Relaxed structures from a DFT study of InSb (F-43m) with Hg on 3.12% of the In sites (4.5×10²⁰ cm⁻³); periodic array of neutral dopants, at the undoped r2SCAN+rVV10 lattice

They can include metastable forms, forms that only their symmetry keeps from distorting, and reference structures, such as a clean host or a free molecule. Many lattices were held, and may come from another functional.

A doped cell (1 Hg, 31 In and 32 Sb atoms), relaxed in r2SCAN on the undoped crystal's lattice:
64
Lattice="13.0415 0 0 0 13.0415 0 0 0 13.0415" pbc="T T T"
In 3.247 3.245 0.025
In 6.521 6.518 -0.001
In 9.794 9.791 0.024
Sb 1.608 1.606 1.61
Sb 8.162 1.627 1.627
Sb 4.894 4.889 1.628
Sb 11.413 4.878 1.626
Sb 8.149 8.147 1.629
Sb 1.63 8.159 1.626
Sb 4.881 11.413 1.626
Sb 11.435 11.429 1.608
In 3.25 0.023 3.248
In 0.024 3.247 3.247
In 13.02 9.789 3.247
In 9.793 13.015 3.246
In 6.525 3.254 3.254
In 3.258 6.521 3.253
In 9.787 6.517 3.253
In 6.519 9.785 3.255
Sb 4.895 1.629 4.891
Sb 11.412 1.627 4.877
Sb 1.633 4.891 4.89
Sb 8.156 4.886 4.886
Sb 11.413 8.145 4.892
Sb 4.89 8.151 4.889
Sb 1.631 11.41 4.878
Sb 8.15 11.408 4.893
In 6.524 0 6.52
In 3.256 3.252 6.522
In 9.787 3.253 6.517
In 0.002 6.517 6.52
In 6.525 6.518 6.518
In 3.256 9.785 6.518
In 9.789 9.784 6.523
In 0.001 13.04 6.516
Sb 8.151 1.628 8.149
Sb 4.891 4.887 8.149
Sb 11.413 4.89 8.148
Sb 1.63 8.145 8.148
Sb 4.895 11.412 8.147
Sb 1.628 1.625 8.16
Sb 8.153 8.151 8.151
Sb 11.417 11.413 8.16
In 9.796 0.022 9.792
In 13.019 3.246 9.793
In 6.519 3.253 9.784
In 3.258 6.516 9.784
In 9.789 6.523 9.784
In 0.027 9.793 9.794
In 6.522 9.783 9.785
In 3.249 13.016 9.792
Sb 4.88 1.627 11.413
Sb 11.433 1.608 11.433
Sb 1.631 4.878 11.411
Sb 8.15 4.892 11.408
Sb 4.894 8.146 11.412
Sb 11.415 8.161 11.413
Sb 1.611 11.432 11.433
Sb 8.163 11.41 11.411
In 9.793 3.247 13.016
In 0.002 6.518 13.039
In 3.25 9.793 13.016
Hg 0.002 13.038 13.038
In 6.522 13.04 13.038
